Simulation summary

Na4Al3Ti3O12Cl [P-43n] | r2SCAN | average volume per atom 16.9 A^3/atom
Mg2S5 [Pc] | r2SCAN | average volume per atom 19.5 A^3/atom
barium tungstate [I-42m] | PBE | average volume per atom 19.4 A^3/atom
iron molybdenum chloride (FeMoCl6) [R3] | r2SCAN+U+rVV10 | average volume per atom 22.2 A^3/atom
cobalt metavanadate [I4/mmm] | r2SCAN+U | average volume per atom 27.2 A^3/atom [measured: CoV2O6 (C2): volume 11.12 Å³/atom (diffraction)]
Li-Ag-Zn-Al compound LiAg3ZnAl [I4/mmm] | r2SCAN | average volume per atom 15.5 A^3/atom
manganese iron arsenide (MnFe2As) [Cmcm] | r2SCAN | average volume per atom 14.1 A^3/atom
Mg2Hf2CuP4 [P-6m2] | r2SCAN | average volume per atom 17.6 A^3/atom